Computed values

orthorhombic HfTiSi2 (No. 31), -1% uniaxial strain along [100] by GGA-PBEsol → lattice constant a 3.650 Å, lattice constant b 6.672 Å, lattice constant c 5.106 Å, density 7.546 g/cm³, mean distance to the nearest neighbour 2.506 Å, shortest distance from Hf to its first shell of neighbours 2.654 Å
tetragonal La2MoFePb2 (No. 115) by GGA-PBE → net magnetic moment 0.32 μB/atom
monoclinic ZnHfO3 (No. 8) by r²SCAN (remark: doubtful: it includes the strain energy of another functional's geometry) → formation energy -2.74 eV/atom
tetragonal MnFePd2 (No. 123) by r²SCAN (remark: not the ground state) → density of states within about 0.2 eV of the Fermi level 0.533 states/eV per atom, mean Fermi velocity 4.710 10⁵ m/s, spin polarisation near the Fermi level -58.23 %, largest spin moment on one atom 4.154 μB
PbGeS4 (Cmmm) by r²SCAN (remark: doubtful: it includes the strain energy of another functional's geometry) → formation energy 0.04 eV/atom
rhombohedral Hf2W2C3 (No. 166), +1.5% uniaxial strain along [0001] by GGA-PBE → lattice constant a 3.156 Å, lattice constant c 31.40 Å, density 13.99 g/cm³, mean distance to the nearest neighbour 2.199 Å, shortest distance from W to its first shell of neighbours 2.169 Å, longest distance from W to its first shell of neighbours 2.264 Å
hexagonal Pd2Ga (No. 189) by PET-OMat-S (machine-learned potential) → formation energy -0.59 eV/atom; vs experiment: Pd2Ga (Pnma): formation enthalpy = -193.2 kJ/mol (powder, direct synthesis calorimetry)
tetragonal SMoO6 (No. 90) by CHGNet 0.3.0 (machine-learned potential) (remark: without LO-TO splitting) → highest zone-center phonon frequency 1157 cm-1
BiTeI (P63mc) by r²SCAN+rVV10 (remark: doubtful: it includes the strain energy of another functional's geometry) → formation energy -0.54 eV/atom; vs experiment: BiTeI (P3m1): formation enthalpy = -0.2853 eV/atom (298 K, EMF data of Aliev and Babanly 2008)
monoclinic Sn7Ge3Si6 (No. 6), +1.5% biaxial strain in the (010) plane by r²SCAN → density of states within about 0.4 eV of the Fermi level 0.143 states/eV per atom, energy relative to the unstrained cell 4.555 meV/atom, mean in-plane stress, positive in tension 1.854 GPa
PdCo2Si6 (P-3m1) by PET-OMat-S (machine-learned potential) → bulk modulus 140 GPa
In2GaP3 (I-4m2) by PET-OMat-S+D3(BJ) (machine-learned potential) → elastic constant C44 47.32 GPa, Poisson's ratio (Hill average) 0.283, Vickers hardness (empirical estimate) 5.334 GPa, longitudinal speed of sound in a polycrystal 5.048 km/s, transverse speed of sound in a polycrystal 2.776 km/s, elastic Debye temperature 320.8 K